{"formula": "Ta2Si", "sg": "I4/mcm", "case": "-1.2% uniaxial strain parallel to [100]", "xc": "DFT (r2SCAN)", "remark": "without LO-TO splitting", "ω_max(Γ) [cm⁻¹]": 433}
{"formula": "ScCuCoGa", "sg": "F-43m", "case": "in the ScIrCoGa lattice", "xc": "DFT (r2SCAN)", "lowest optical-branch frequency at the BZ center (negative for an imaginary mode) [cm⁻¹]": 152.9}
{"formula": "CaRu3B2", "sg": "P6/mmm", "case": "on the lattice of CaCo3B2", "xc": "PBEsol+DMFT", "maximum long-time d-shell magnetic moment in the paramagnetic phase [μ_B]": 0.132, "max. instantaneous d moment [μ_B]": 1.400, "m*/m_band": 1.195}
{"formula": "Ge13C", "sg": "I-4m2", "xc": "AM05", "density of electronic states g(E) within roughly 0.4 eV on either side of the Fermi level [states/eV per atom]": 0.085}
{"formula": "Al3PAs2", "sg": "Imm2", "case": "at p = 4 GPa", "xc": "DFT (r2SCAN)", "lowest optical-branch frequency at the BZ center (negative for an imaginary mode) [cm⁻¹]": 98.87, "directionally averaged lattice thermal conductivity κ_L at room temperature [W m⁻¹ K⁻¹]": 60.25, "average lattice thermal conductivity of the isotopically pure crystal at room temperature [W m⁻¹ K⁻¹]": 60.25}
{"formula": "Ga5N2AsSb2", "sg": "Cm", "xc": "PET-MAD-S 1.6 (machine-learned potential)", "E_form [eV per atom]": -0.14}
{"formula": "SrTiSb", "sg": "I4/mmm", "case": "+1% (110) biaxial strain", "xc": "DFT (PBEsol)", "density of electronic states g(E) within roughly 0.2 eV on either side of the Fermi level [states/eV per atom]": 1.040, "strain energy [meV atom⁻¹]": 1.629, "average in-plane normal stress (+ tensile, − compressive) [GPa]": 0.964}
{"formula": "Co2AlSi2", "sg": "P-3m1", "case": "+2% (0001) biaxial strain", "xc": "DFT-LDA", "density of electronic states g(E) within roughly 0.2 eV on either side of the Fermi level [states/eV per atom]": 0.311, "strain energy [meV atom⁻¹]": 11.04, "average in-plane normal stress (+ tensile, − compressive) [GPa]": 7.288}
{"formula": "LiCd2Ti6C3", "sg": "Cm", "xc": "vdW-DF-C09", "density of electronic states g(E) within roughly 0.4 eV on either side of the Fermi level [states/eV per atom]": 0.709}
{"formula": "ScRuNiZn", "sg": "Pmmm", "xc": "DFT-LDA", "E_form [eV per atom]": -0.40}
{"formula": "In2AsPSe6Te2", "sg": "P1", "xc": "PET-OMat-S (machine-learned potential)", "E_form [eV per atom]": -0.18}
{"formula": "BeCdSn2Sb2As2", "sg": "Fmm2", "xc": "DFT (PBEsol)", "B_0 [GPa]": 53}
{"formula": "rhombohedral KNbO3", "sg": "R3m", "xc": "WC", "theoretical E_gap [eV]": 2.31}
{"formula": "SiSe2", "sg": "Ibam", "case": "at p = 8 GPa", "xc": "r²SCAN+rVV10", "volume [Å³ per atom]": 21.7, "lab value": "SiSe2 (Ibam) at ambient pressure: volume 28.25 Å³/atom (diffraction)"}
{"formula": "Pb4Hg2Se4TeS", "sg": "Cm", "xc": "DFT (r2SCAN)", "volume [Å³ per atom]": 34.2}
{"formula": "SrYAuSeTe2", "sg": "Cmcm", "xc": "DFT (r2SCAN)", "volume [Å³ per atom]": 28.7}
{"formula": "Ga4NAs2Sb", "sg": "I-42m", "xc": "MACE-MPA-0 (machine-learned potential)", "remark": "without LO-TO splitting", "ω_max(Γ) [cm⁻¹]": 340}
{"formula": "In4GaP2Sb3", "sg": "R3m", "xc": "SevenNet-l3i5+D3(BJ) (machine-learned potential)", "remark": "without LO-TO splitting", "ω_max(Γ) [cm⁻¹]": 358}
{"formula": "ZrSe", "sg": "P4/nmm", "xc": "vdW-DF3-opt1", "volume [Å³ per atom]": 19.8}
{"formula": "In2Ga2As3Sb", "sg": "P3m1", "case": "-1% (0001) biaxial strain", "xc": "rev-vdW-DF2", "theoretical E_gap [eV]": 0.00}
{"formula": "SbNbO4", "sg": "Cmc21", "case": "-0.8% biaxial strain in the (001) plane", "xc": "HSEsol", "theoretical E_gap [eV]": 3.25, "lab value": "unstrained SbNbO4 (Pna21): band gap 3.1 eV (powder)"}
{"formula": "In3P2Bi", "sg": "I-4m2", "xc": "DFT (PBEsol)", "remark": "doubtful: the k-mesh, or the interpolation on it, may be too coarse", "lowest optical-branch frequency at the BZ center (negative for an imaginary mode) [cm⁻¹]": 25.91}
{"formula": "BaSrCa2I8", "sg": "Immm", "xc": "MACE-MPA-0 (machine-learned potential)", "maximum phonon frequency at Γ (simulation cell) [cm⁻¹]": 178.0, "mixing energy relative to SrCaI4 and BaCaI4 in the Cmmm structure [meV atom⁻¹]": 1.245}
{"formula": "Ga2AlAsS3", "sg": "Cm", "xc": "DFT (PBEsol)", "B_0 [GPa]": 41}
{"formula": "NbV2Mn3Al6", "sg": "Imm2", "xc": "DFT (PBEsol)", "remark": "doubtful: the gap is so narrow that the bands may be inverted", "hole conductivity effective mass (directional harmonic mean) [m_0]": 0.698}
{"formula": "RuRh4Al5", "sg": "P4/m", "xc": "DFT (PBEsol)", "B_0 [GPa]": 215}
{"formula": "Ag3Tl3Te4Se2", "sg": "C2/m", "xc": "hybrid DFT (HSE06)", "E_form [eV per atom]": -0.10}
{"formula": "Cs2Sr2BiAs", "sg": "P4mm", "xc": "mTASK", "theoretical E_gap [eV]": 3.41}
{"formula": "Al4Se3SCl4", "sg": "P1", "xc": "HSE06+D3", "theoretical E_gap [eV]": 4.58}
{"formula": "In3GaP2Sb2", "sg": "Cm", "xc": "DFT (PBEsol)", "volume [Å³ per atom]": 28.3}
{"formula": "RbLi2BiBr3Cl3", "sg": "P1", "case": "-0.5% (100) biaxial strain", "xc": "DFT (r2SCAN)", "volume [Å³ per atom]": 32.1}
{"formula": "ZnS", "sg": "P3m1", "case": "-1% biaxial strain in the (10-10) plane", "xc": "PET-OMAD-S+D3(BJ) (machine-learned potential)", "strain energy [meV atom⁻¹]": 1.629, "average in-plane normal stress (+ tensile, − compressive) [GPa]": -1.407}